| Crystal | Space group | Theory | Result | expt. |
|---|---|---|---|---|
| C1 Cl1 I1 Sc2 | P3m1, no. 156 | r²SCAN+rVV10 | volume 21 Å³ per atom | - |
| NaLaO2 | I41/amd | r2SCAN | density 4.90 g/cm³; energy above competing phases -80 meV/atom; cohesive energy 5.56 eV/atom | - |
| As2 Au1 Cl1 Hg3 | R-3m, no. 166 | HSE06 | computed band gap 1.1 eV | - |
| Cs1 Po4 Y1 Zn2 | P-3m1, no. 164 | HSE06 | computed least direct gap 0.48 eV | - |
| AcI3 | Cmcm | r²SCAN+D4 | density 6.06 g/cm³ | - |
| monoclinic strontium carbide | - | r2SCAN | net moment 0.0 μB per atom | - |
| vanadium manganese antimonide VMn2Sb3 | R-3c, no. 167 | r2SCAN | net moment 1.6 μB per atom | - |
| Al2Si2O5F4 | Cm | r2SCAN | volume 12 Å³ per atom | - |
| defect chalcopyrite zinc aluminum selenide | - | HSE06 | computed band gap 3.3 eV | band gap 3.52 eV (13 K, optical energy gap) |
| titanium arsenide Ti5As6 | C2/m, no. 12 | r2SCAN | net moment 0.0 μB per atom | - |
| SbAsS3 | Pnn2 | r²SCAN+rVV10 | net moment 0.0 μB per atom | - |
| F1 Mn1 O1 | C2/m, no. 12 | r²SCAN+U | largest atomic moment 3.35 μB; magnetisation 0.00 T; lead of parallel spins over the best other order -32 meV per magnetic atom | - |